DFT results

## Ba₂DySbO₆ (Fm3̄m)
MS0 results
highest spin moment of any atom: 4.741 μB

## scandium rhenium oxide Sc₆ReO₁₂ (R3̄)
r2SCAN+D3(BJ)-ATM results
highest spin moment of any atom: 0.529 μB

## strontium copper platinum oxide Sr₃CuPtO₆ (C2/c)
r2SCAN+rVV10 results
remark: not the ground state
highest spin moment of any atom: 0.634 μB

## V5S8 (C2/m)
DFT-HSE06 results
highest spin moment of any atom: 1.802 μB
experiment: ordered moment 1.5 μB (for V, neutron diffraction)

## barium copper chromium telluride BaCuCrTe₃ (P2₁/m)
HISS results
highest spin moment of any atom: 3.546 μB

## CdCl2-type CoCl2 (R-3m), sheet, 2 layers
r2SCAN+SOC results
highest spin moment of any atom: 2.626 μB
maximum magnitude of the site-projected orbital moment: 0.084 μB

## RbFeS2O8 (P-3)
DFT-PBEsol results
remark: not the ground state
highest spin moment of any atom: 3.950 μB

## Heusler DyPd₂In (110) surface, 4.7 Å film
PBEsol+SOC results
highest spin moment of any atom: 4.425 μB
maximum magnitude of the site-projected orbital moment: 2.924 μB

## Yb2MnSe4 (I41/amd), Cr substituting for Mn, 1 in 4
DFT-PBEsol results
highest spin moment of any atom: 3.859 μB

## thallium copper manganese selenide TlCuMnSe₂ (I4̄m2)
r2SCAN+rVV10 results
remark: not the ground state
highest spin moment of any atom: 4.329 μB

## indium cadmium titanium chloride InCdTiCl₆ (P312)
DFT-PBEsol results
highest spin moment of any atom: 0.805 μB

## SrGd2Al2O7 (I4/mmm), neutral Al vacancy, 48-atom cell
DFT-r2SCAN results
remark: doubtful
highest spin moment of any atom: 6.927 μB

## uranium oxide selenide (100) surface (P4/nmm), 3.8 Å film
MS0 results
highest spin moment of any atom: 2.042 μB

## cobalt(II) tellurite (Pnma)
DFT-PBEsol results
remark: not the ground state
highest spin moment of any atom: 2.491 μB

## LiVSi2O6 (C2/c)
DFT-HSE06 results
highest spin moment of any atom: 1.646 μB

## K2AgNiBr6 (R-3), (10-10) surface, 4.2 Å film
DFT-HSE06 results
highest spin moment of any atom: 1.675 μB